DFT results

| formula | symmetry | functional | formation energy [eV/atom] | expt. |
|---|---|---|---|---|
| Li3AlH6 | R-3 | r2SCAN | -0.34 | formation enthalpy -298.5 kJ/mol (least negative of the experimental literature values in a review) |
| CsPdCl₃ | #72 | r2SCAN+rVV10 | -1.39 | - |
| CrOsO₄ | #13 | r2SCAN+U | -1.69 | - |
| tavorite-type Fe(SO₄)(OH) | - | r2SCAN | -1.45 | - |
| AgAsF6 | R-3 | r2SCAN+U | -2.10 | - |
| Lu₃HfIr₄ | #229 | PBE | -0.88 | - |
| Ba3SrLu2Bi2O12 | P-4m2 | r2SCAN | -2.65 | - |
| TlIrOCl4 | C2/m | vdW-DF3-opt2 | -0.84 | - |
| SrGeOsO5 | C2/c | r2SCAN | -1.95 | - |
| LaPt4Cd | P4/mmm | r2SCAN | -0.71 | - |
| CsRb2Au7 | Amm2 | r2SCAN | -0.31 | - |
| eta-TiNi₃ | #194 | PBE | -0.49 | formation enthalpy -168.8 kJ/mol, or -0.4374 eV/atom (298 K, direct synthesis calorimetry) |
| LiLu₃Mg₂Ga₃ | #38 | r2SCAN | -0.49 | - |
| NaBa₂MnH₆ | #225 | PBE | -0.32 | - |
| CuC₄N₃ | #46 | r2SCAN+rVV10 | 0.43 | - |
| Lu₂Fe₃Co | #194 | r2SCAN | -0.13 | - |
| TlI-type AgCl | Cmcm | r2SCAN | -0.61 | AgCl (cubic, Fm-3m): formation enthalpy -127 kJ/mol (293 K) |
| Al₂(BO₃)F₃ | #155 | r2SCAN+rVV10 | -3.39 | - |
| ThTi₂O₆ | #12 | r2SCAN | -3.63 | formation enthalpy -3095 kJ/mol (brannerite, drop solution calorimetry) |
| TiCu₄Be | #36 | r2SCAN | -0.10 | - |
| K₃Cu₃As₂ | #166 | PBE | -0.32 | - |
| FeSnF6 | R-3 | r2SCAN | -2.60 | - |
| Mg₅Ir₂O₅(BO₃)₂ | #12 | r2SCAN | -2.18 | - |
| Fe₂OBr₄ | #12 | r2SCAN+U+rVV10 | -0.80 | - |
| ZnCr2TiO6 | R3 | r2SCAN+U | -2.50 | - |
| Ce₂ZrO₆ | #11 | r2SCAN | -3.68 | - |
| Li2Al2SeSCl4 | P-1 | r2SCAN+rVV10 | -1.68 | - |
| μ-W₆Fe₇ | - | r2SCAN | 0.13 | - |
| Na₂GeSi | #15 | r2SCAN | -0.14 | - |
| MgH₂SO₄F₂ | #11 | r2SCAN+rVV10 | -1.99 | - |
| Rb2Os2O9 | R-3m | r2SCAN | -1.20 | - |
| MgCN₂ | #166 | HSE06 | -0.63 | formation enthalpy -61 kcal/mol (298 K) |